Task: estimate the WC result for Pd.
Answer: average DOS within approximately ±0.2 eV of the Fermi level 2.140 states/eV per atom and average vF 2.953 10⁵ m/s

Q: What does HSE06@PBE give for tetragonal Ga2InPAs2 (I-4m2)?
A: The calculated VBM–CBM gap is 1.12 eV.

Q: What does DFT (PBEsol) give for trigonal Al3As2Sb (P3m1) (+0.5% biaxial strain in the (10-10) plane)?
A: The min. optical phonon freq. at Γ (imag. as negative) is 51.00 cm⁻¹.

Task: estimate the DFT (PBE) result for BaPb2Bi2 (P-3m1).
Answer: volume per atom 41.7 Å³/atom

Q: What does RPBE give for orthorhombic AuCdIn8 (C222)?
A: The average DOS within approximately ±0.2 eV of the Fermi level is 0.423 states/eV per atom.

Q: What does r2SCAN+D3(BJ) give for rhombohedral LiSbS2 (R-3m) (remark: doubtful)?
A: The me* is 0.30 m₀.

Q: What does PET-OMat-S (machine-learned potential) give for cubic Mg3Ag2Te4 (P-43m) (remark: without LO-TO splitting)?
A: The highest Γ-point phonon frequency is 244 cm⁻¹.

Q: What does DFT-LDA give for In2S3 (I41/amd)?
A: The volume per atom is 23.1 Å³/atom.
When it is measured, the volume is 23.49 Å³/atom (293 K, diffraction).

Q: What does HSE03 give for rhombohedral Bi3SbTe6 (R3m) (-1.5% biaxial strain in the (0001) plane, other dimensions held)?
A: The calculated VBM–CBM gap is 0.56 eV.

Task: estimate the SevenNet-0 (machine-learned potential) result for kesterite-type Cu2HgSnS4.
Answer: energy relative to the I-42m phase 3.85 meV/atom

Task: estimate the PET-OMat-S (machine-learned potential) result for PtCoGe (F-43m).
Answer: isotropic shear modulus μ (Hill approximation) 45.12 GPa, Hill Young's modulus EH 124.2 GPa, C11 223.7 GPa, C12 153.2 GPa, C13 124.4 GPa and C33 253.8 GPa

Q: What does MACE-MPA-0 (machine-learned potential) give for monoclinic Hf3NiSi4 (Pm)?
A: The enthalpy of formation is -0.59 eV/atom.

Q: What does PET-MAD-S 1.6 (machine-learned potential) give for rhombohedral Sn3CSi (R3m)?
A: The C44 is 5.42 GPa.

Task: estimate the DFT (PBE) result for Hf2Mo (P-3m1) (at 1 GPa).
Answer: average DOS within approximately ±0.2 eV of the Fermi level 1.114 states/eV per atom

Q: What does Stillinger-Weber (force field) give for monoclinic CdHg2Zn5Se8 (Pm)?
A: The volume per atom is 24.6 Å³/atom.

Q: What does PET-OMat-S (machine-learned potential) give for monoclinic BaCaMg4P4 (P2/m)?
A: The enthalpy of formation is -0.94 eV/atom.